Simulation summary

Calculations on Sn3Pb3Ge6Si8 in Pm, No. 6 with PET-MAD-S 1.6 (machine-learned potential) yield an atomic volume of 26.1 Å³/atom. With PET-OMat-S (machine-learned potential), we obtain for K6InAs3 in P21/m, No. 11 an atomic volume of 34.7 Å³/atom. Calculations on Ti2N in I41/amd with LDA yield an atomic volume of 12.0 Å³/atom. Experimentally, it has a volume of 12.58 Å³/atom (diffraction). Calculations on Cs4SnGeI7Cl5 in P1, No. 1 with r2SCAN+D3(BJ)-ATM yield an atomic volume of 39.0 Å³/atom. Calculations on CrGe2SeS2 in Immm, No. 71 with PET-OMat-S (machine-learned potential) yield an atomic volume of 19.6 Å³/atom. Calculations on TaTiSi2 in R-3m with PET-OMat-S (machine-learned potential) yield an atomic volume of 16.8 Å³/atom. Calculations on Li2MgTl in Fm-3m with GGA-PBEsol yield an atomic volume of 18.5 Å³/atom. In the lab, it shows a volume of 19.68 Å³/atom (diffraction). Calculations on ZrMoSeTe3 in Pm, No. 6 with rev-vdW-DF2 yield an atomic volume of 26.5 Å³/atom. Calculations on L12 Ag3Au in Pm-3m, No. 221 with EAM (force field) yield an atomic volume of 16.8 Å³/atom. Calculations on Co4HfZrSi2Ge2 in Amm2, No. 38 with MACE-MPA-0 (machine-learned potential) yield an atomic volume of 14.1 Å³/atom. Calculations on YSc3AlN5 in Cm, No. 8 with SevenNet-l3i5 (machine-learned potential) yield an atomic volume of 11.7 Å³/atom. With GGA-PBEsol, we obtain for Ta5NbO15 in P1 an atomic volume of 12.7 Å³/atom. Calculations on stannic oxide (SnO2) in P6222, No. 180 with GGA-PBE yield an atomic volume of 23.3 Å³/atom. In the lab, SnO2 (P42/mnm) shows a volume of 11.91 Å³/atom (diffraction). Calculations on B1 cadmium(II) sulfide with LDA yield an atomic volume of 19.1 Å³/atom. Measurements on CdS (F-43m) find a volume of 24.81 Å³/atom (diffraction). With MACE-MPA-0 (machine-learned potential), we obtain for Cs2SnBr2I4 in Imm2, No. 44 an atomic volume of 46.0 Å³/atom. Calculations on costibite cobalt antimony sulfide in Pmn21, No. 31 with GGA-PBEsol yield an atomic volume of 16.4 Å³/atom. In the lab, CoSbS (Pmn21) shows a volume of 17.15 Å³/atom (diffraction). Calculations on NbCd3 in Pm-3m, No. 221 with r²SCAN yield an atomic volume of 19.5 Å³/atom. Measurements on it find a volume of 18.72 Å³/atom (diffraction). With WC, we obtain for rock-salt lead sulphide an atomic volume of 26.2 Å³/atom. Experimentally, it has a volume of 25.91 Å³/atom (150 K, diffraction). Calculations on ZrTiTe4 in C2/m, No. 12 with PBE+D3(BJ) yield an atomic volume of 26.8 Å³/atom. Calculations on Ti2MnFe9N3 in P-3m1 with MACE-MPA-0 (machine-learned potential) yield an atomic volume of 10.7 Å³/atom. With GGA-PBEsol, we obtain for MoAsP in Cm, No. 8 an atomic volume of 15.5 Å³/atom. Calculations on Ni12Al2BiSb in Fmm2 with GGA-PBEsol yield an atomic volume of 11.9 Å³/atom. With PET-OMat-S+D3(BJ) (machine-learned potential), we obtain for In4AsP3 in Amm2, No. 38 an atomic volume of 26.3 Å³/atom. Calculations on cubic boron arsenide in F-43m, No. 216 with AM05 yield an atomic volume of 13.6 Å³/atom. In experiments on BAs (F-43m), the volume is 13.63 Å³/atom (diffraction). Calculations on CsRbAu2 in P4/mmm, No. 123 with r²SCAN yield an atomic volume of 37.0 Å³/atom. With GGA-PBEsol, we obtain for InPb in C2/m, No. 12 an atomic volume of 28.1 Å³/atom. With SevenNet-0 (machine-learned potential), we obtain for Mg2Sn2SiGeO10 in Cm an atomic volume of 11.9 Å³/atom. Calculations on GdCl3 in P63/m with GGA-PBE yield an atomic volume of 25.1 Å³/atom. Experimentally, it has a volume of 24.09 Å³/atom (diffraction). With PET-OMAD-S (machine-learned potential), we obtain for omega-hafnium an atomic volume of 21.5 Å³/atom. Experimentally, Hf (P63/mmc) has a volume of 22.35 Å³/atom (diffraction). With MACE-MPA-0 (machine-learned potential), we obtain for Au4O3S3 in C2, No. 5 an atomic volume of 18.0 Å³/atom. With MACE-MPA-0+D3(BJ) (machine-learned potential), we obtain for ScBi2AlO6 in R3, No. 146 an atomic volume of 12.5 Å³/atom. Calculations on 4H-cadmium(II) iodide with r2SCAN+D3(BJ) yield an atomic volume of 36.2 Å³/atom. Experimentally, CdI2 (P3m1) has a volume of 35.48 Å³/atom (diffraction).